ScOs2 (P63/mmc) / LDA / local spin moment on Os: 0.00 Bohr magnetons
beta-pyrochlore KOs$_2$O$_6$ / revPBE+D3 / local spin moment on Os: 0.00 Bohr magnetons
beta-pyrochlore CsOs$_2$O$_6$ / HSEsol / local spin moment on Os: 1.00 Bohr magnetons
LiCa$_3$OsO$_6$ (R$\bar{3}$c) / r2SCAN+D3 / local spin moment on Os: 1.30 Bohr magnetons [measured: ordered moment 2.2 μB (for Os, neutron powder diffraction)]